First-principles data

Crystal; Space group; System; Method; Remark; Result; measured
CdHgS₂; #160; -; HSE; -; calculated bandgap 1.05 eV; -
(11-20)-oriented Zn₂SSe surface; #160; 7.9 Å thick layer; CHGNet 0.3.0+D3(BJ) (machine-learned potential); -; surface energy per unit area 0.55 J/m^2; -
LiScTe₄; #14; substitutional Bi impurity at the Te site (BiTe) (next to 1 Li, 2 Sc and 1 Te), 1/16 substitution; GGA-PBEsol; -; "cell length a 6.908 Å; lattice constant b 6.985 Å; c 6.977 Å; ⟨d_NN⟩ (dopant site, 4-fold coordination) 2.970 Å; per-atom volume change ΔV/V_0 0.473 %"; -
(11-20)-oriented Ge₃Si surface; #156; 8.0 Å layer with hydrogen surface passivation; MACE-MPA-0 (machine-learned potential); -; γ (relative to bulk and molecular H₂) 0.245 J/m^2; -
tungsten diselenide; -; two-dimensional crystal; GGA-PBEsol; -; E_vac − E_CBM 3.45 eV; -
Ge₄Si₃C; #156; neutral vacant Si site (VSi) (site 1 of 3), 32-atom supercell, referenced to the pure elements; GGA-PBE; -; ΔE_f 1.78 eV; -
(0 1 0)-oriented SrZrAl₂Ge₂ surface; #44; 4.2 Å thick layer; GGA-PBE; -; surface energy per unit area 0.80 J/m^2; -
(11-20)-oriented WC-type vanadium mononitride surface; -; 6.8 Å thick layer; PET-OMat-S (machine-learned potential); -; surface energy per unit area 3.11 J/m^2; -
(11-20)-oriented iron palladium surface; #187; 6.8 Å thick layer; MEAM (force field); -; surface energy per unit area 2.04 J/m^2; -
(1 0 0)-oriented Ti₂SiGe surface; #12; 4.4 Å thick layer; PET-MAD-S 1.6 (machine-learned potential); -; surface energy per unit area 1.07 J/m^2; -
MgIn₃; #139; substitutional Cd impurity at the In site (CdIn) (site 1 of 2), 1/27 substitution; r²SCAN; -; density of states within about 0.4 eV of the Fermi energy 0.418 states/eV per atom; -
NaBiS2; R-3m; (11-20) surface, 12.2 Å film; PBE+D3(BJ); -; calculated bandgap 1.70 eV; NaBiS2 (alloy, Fm-3m): band gap = 1.4 eV (nanostructure, optical absorption)
GeSiCSn; #156; -; SevenNet-l3i5 (machine-learned potential); -; volume per atom 18.5 Å^3/atom; -
(0 1 0)-oriented CoNiGeSi surface; #31; 10.5 Å thick layer; GGA-PBEsol; -; surface energy per unit area 2.42 J/m^2; -
Mg8Te3SSe4; R-3m; -; PET-OMAD-S (machine-learned potential); -; "modulus of rigidity (Hill average) 37.00 GPa; VRH Young's modulus 91.72 GPa; single-crystal elastic constant C11 106.5 GPa; single-crystal elastic constant C12 33.47 GPa; single-crystal elastic constant C13 35.83 GPa; single-crystal elastic constant C33 104.9 GPa"; -
W₂GeSi₃; #65; neutral vacant Si site (VSi) (next to 2 Ge, 3 Si and 5 W), periodic cell with 24 atoms; GGA-PBEsol; -; density of states within about 0.4 eV of the Fermi energy 0.331 states/eV per atom; -
RuAl₂; #139; neutral antisite Ru on the Al sublattice (RuAl), -0.5% biaxial (001) strain, 27-atom supercell, Ru-rich conditions; GGA-PBEsol; -; ΔE_f 0.71 eV; -
In₇GaTeSe₇; #156; substitutional As impurity at the Se site (AsSe) (site 4 of 7), 1/28 substitution; PBE+D3(BJ); doubtful: the moment doesn't fit the electron count, so bands are partly filled on this k-mesh; "net μ_spin per cell 0.554 μB; max. atomic spin moment m_s 0.057 μB"; -
(10-11)-oriented CaAl2Si2-type BaCd₂As₂ surface; -; 10.4 Å thick layer; GGA-PBEsol; -; E_vac − E_CBM 4.06 eV; -
Ga₈Se₅S₃; #1; substitutional Cl impurity at the S site (ClS) (site 2 of 3), 1/6 substitution; DFT-LDA; doubtful; "net μ_spin per cell 0.486 μB; max. atomic spin moment m_s 0.038 μB"; -
Sn₂Ge₆S₃Se₅; -; two-dimensional crystal; GGA-PBEsol; -; E_vac − E_CBM 3.79 eV; -
EuGeN₂; #156; -; GGA-PBEsol; -; "avg. Fermi velocity v_F 0.947 10⁵ m/s; max. atomic spin moment m_s 6.380 μB"; -
SrCa₃Hg₂Sn₂; #115; -; PET-MAD-S 1.6 (machine-learned potential); -; compression modulus 41 GPa; -
Nb₄NiSn; #124; -; SevenNet-0 (machine-learned potential); -; compression modulus 171 GPa; -
Hf₂CN; #164; neutral vacant Hf site (VHf), periodic cell with 36 atoms; BLYP; -; density of states within about 0.4 eV of the Fermi energy 0.283 states/eV per atom; -
(1 0 0)-oriented SrAl₄ surface; #139; 13.2 Å thick layer; r²SCAN; -; "average nearest-neighbor distance ⟨d_NN⟩ 2.794 Å; film thickness measured between the outermost atomic centers 11.34 Å; smallest interatomic separation 2.613 Å"; -
MoReS₂Te₂; #44; substitutional Nb impurity at the Mo site (NbMo), 1/4 substitution; r2SCAN+D3(BJ)-ATM; -; density of states within about 0.4 eV of the Fermi energy 0.434 states/eV per atom; -
AlBN₂; #38; -; rev-vdW-DF2; doubtful: the cell and its end members may not have kept one structure; energy relative to the composition-weighted average of BN and AlN in their P-6m2 forms 208.1 meV atom⁻¹; -
beta-Ge3N4; P63/m; (0001) surface, 4.7 Å film; HSE06@PBE; -; ionization potential 6.93 eV; -
rock-salt lanthanum arsenide; -; neutral vacant As site (VAs), periodic cell with 54 atoms; GGA-PBE; -; density of states within about 0.4 eV of the Fermi energy 0.213 states/eV per atom; -
Zr₃Ti₅N₄; #38; -; GGA-PBE; -; density of states within about 0.4 eV of the Fermi energy 0.540 states/eV per atom; -
(1 1 0)-oriented KHg₂ surface; #74; 6.7 Å thick layer; MACE-MPA-0 (machine-learned potential); -; surface energy per unit area 0.22 J/m^2; -